Simulation summary

We ran mBEEF on Ba2 Ga1 Nb1 O6 [Fm-3m] (remark: doubtful) and found that its hole eff. mass (directional harmonic avg.) is 1.391 m_e.

When Ca2 In2 S5 [P-3m1] ((0001) plane strained biaxially by -1.6%) is calculated with Hartree-Fock, the theoretical direct band gap is 8.310 eV.

We ran HSE06 on SnGeSe4 [C2] (-1% uniaxial strain along [100]) (remark: without LO-TO splitting) and found that its highest optical phonon frequency at Γ is 290 1/cm.

We ran PBEsol on Mg2ZrS3O [Cm] and found that its theoretical direct band gap is 2.213 eV.

When Mo3Rh [Fm-3m] is calculated with LDA, the mean density of states in a window of roughly ±0.2 eV centred on EF is 1.834 states/eV per atom and the mean Fermi speed is 2.539 10⁵ m/s.

We ran r2SCAN on Cu3 Rh6 Si1 Sn2 [Immm] and found that its density is 10.72 g/cm^3, its mean NN distance is 2.548 Å, its unit cell dimension a is 4.262 Å, its length of lattice vector b is 6.120 Å, its unit-cell edge length c is 12.75 Å and its average distance between Si and its 8 nearest neighbours is 2.512 Å.

We ran MGGAC on CsAcSSe [R3m] and found that its electron effective mass m* is 0.60 m_e.

We ran TM on La1 Pd4 Zn1 [Cmmm] ((100) plane strained biaxially by -1.5%) and found that its mean density of states in a window of roughly ±0.2 eV centred on EF is 0.379 states/eV per atom, its energy difference ΔE with respect to the unstrained lattice is 6.873 meV/atom and its mean in-plane stress σ∥ (positive = tensile) is -3.646 GPa.

When Cu3 Y1 Zn2 [Cmmm] is calculated with SCAN, the mean density of states in a window of roughly ±0.2 eV centred on EF is 0.524 states/eV per atom.

In experiments on unstrained MgTe (β, wurtzite, P63mc), the band gap is 3.49 eV (direct). We ran HSE06 on wurtzite MgTe [P6_3mc] (-3% strain applied along the [11-20] axis) and found that its theoretical energy band gap is 3.21 eV.

We ran rVV10 on Ge1 Sb2 Se4 [R-3m] (-0.75% strain applied along the [0001] axis) and found that its energy difference ΔE with respect to the unstrained lattice is 0.192 meV/atom and its stress along the uniaxial loading direction (positive for tension) is -0.311 GPa.

When Cd1 Se2 Te2 Zn3 [P3m1] is calculated with PBEsol, the bulk modulus is 52 GPa.

In experiments on Ta (P-421m), the volume is 18.34 Å³/atom (diffraction). When ω-Ta is calculated with HSE06, the average volume per atom is 18.5 Å^3/atom.

We ran HISS on TaSi [I41md] (remark: without LO-TO splitting) and found that its highest optical phonon frequency at Γ is 399 1/cm.

In experiments on AgGaS2 (I-42d), the formation enthalpy is -302.8 kJ/mol (298 K, EMF). When chalcopyrite AgGaS2 [I-42d] is calculated with PBEsol+SOC, the ΔEf is -0.53 eV per atom.

We ran PBEsol on Al1 Ga2 P1 Sb2 [P3m1] ((10-10) plane strained biaxially by +1%) and found that its lowest zone-centre optic mode frequency (negative when imaginary) is 43.27 1/cm.

When Ag1 Ca1 Cl1 S1 [R-3m] is calculated with HSE06+D3 (remark: without LO-TO splitting), the highest optical phonon frequency at Γ is 305 1/cm.

We ran PBEsol on Ba1 Bi2 Ca1 Zn1 [Cmc2_1] and found that its bulk modulus is 35 GPa.

When O6 Pb1 Sn1 Ti2 [I4mm] is calculated with r2SCAN (remark: doubtful), the electron effective mass m* is 1.05 m_e.

When GaMg2Ge [R3m] is calculated with PBEsol, the lowest zone-centre optic mode frequency (negative when imaginary) is 95.37 1/cm.

When In2 Mg3 O6 [R3m] is calculated with BEEF-vdW, the average volume per atom is 13.3 Å^3/atom.

We ran HSE06 on Ag1 Cs1 Te1 [P4/nmm] and found that its average volume per atom is 36.3 Å^3/atom.

When In2AlGaSe4 [Cm] is calculated with LDA (remark: doubtful: it includes the strain energy of another functional's geometry), the mixing enthalpy with respect to Cm InAlSe2 and Cm InGaSe2 is 0.705 meV/atom.

Experiment gives ZnO (P63mc) a volume of 11.90 Å³/atom (293 K, diffraction). When zincblende ZnO is calculated with LDA, the average volume per atom is 11.2 Å^3/atom.

We ran PBEsol+DMFT on Hf2 N4 Nb1 Ta1 [P3m1] and found that its maximum long-time d-shell magnetic moment in the paramagnetic phase is 0.072 Bohr magnetons, its maximum short-time (τ = 0) d-shell moment is 1.576 Bohr magnetons and its quasiparticle mass enhancement is 1.016.

When CaBe2P2 [P-3m1] is calculated with r2SCAN, the average volume per atom is 16.1 Å^3/atom.

We ran r2SCAN on CaCu [Cmcm] (on the lattice of CaAu) and found that its lowest zone-centre optic mode frequency (negative when imaginary) is 113.5 1/cm.

We ran MS2 on Cu1 In1 [P6_3/mmc] and found that its mean density of states in a window of roughly ±0.2 eV centred on EF is 0.448 states/eV per atom and its mean Fermi speed is 10.06 10⁵ m/s.

When In2 Nb5 Ta1 [I4/mmm] is calculated with PBEsol, the bulk modulus is 158 GPa.

Experiment gives In1 Na1 Te2 (I4/mcm) a = 8.33 Å. When In1 Na1 Te2 [I4/mcm] is calculated with PBEsol, the density is 5.425 g/cm^3, the mean NN distance is 2.986 Å, the unit cell dimension a is 8.219 Å, the unit-cell edge length c is 7.124 Å and the mean Na-site bond distance (CN = 10) is 3.499 Å.

We ran LDA+SOC on PdIn [Pm-3m] and found that its average volume per atom is 16.6 Å^3/atom.

We ran LDA on Ge1 Sb2 Se2 Te2 [R-3m] and found that its average volume per atom is 26.1 Å^3/atom.